crystal  space group  system  experiment  method  remark  result
rhombohedral gallia  R-3  uniaxial [0001] strain of +1.2%  unstrained Ga2O3 (C2/m): volume = 10.44 Å³/atom (273 K, diffraction)  SevenNet-0 (machine-learned potential)  -  volume per atom 10.6 Å^3/atom
Si3N4  I-43d  on the lattice of Ge3N4  -  DFT-PBEsol  -  mean nearest-neighbor separation 1.840 Å; avg. NN distance at the Si site (4 neighbors) 1.840 Å
MgCdZn2O4  P3m1  P3m1 order with 30% unlike pairs  -  DFT-PBEsol  doubtful: the gap is so narrow that the bands may be inverted  directionally averaged hole effective mass (harmonic mean) 0.562 m_e
tetragonal lithium chromium fluoride Li₃CrF₆  P-4n2  -  -  PBE+U  -  highest spin moment of any atom 2.920 Bohr magnetons
Bi  P4/nmm  -  -  DFT-r2SCAN  doubtful  DOS within ~0.2 eV of EF 0.559 states/eV per atom; average vF 13.92 10⁵ m/s
hexagonal-diamond germanium  -  -  highest zone-centre phonon = 299 cm⁻¹ (4-layer polytype, powder, Raman)  MACE-MPA-0+D3(BJ) (machine-learned potential)  without LO-TO splitting  maximum zone-center phonon frequency (no LO-TO splitting) 285 cm⁻¹
tetragonal Al₄P₂AsSb  P-42m  -  -  PBE+D3  -  volume per atom 23.6 Å^3/atom
tetragonal YScPb intermetallic  I4/mmm  under biaxial strain of -1.5% in the (001) plane  -  DFT-r2SCAN  -  DOS within ~0.2 eV of EF 1.182 states/eV per atom; elastic strain energy 5.553 meV/atom; average in-plane stress (tensile positive) -2.260 GPa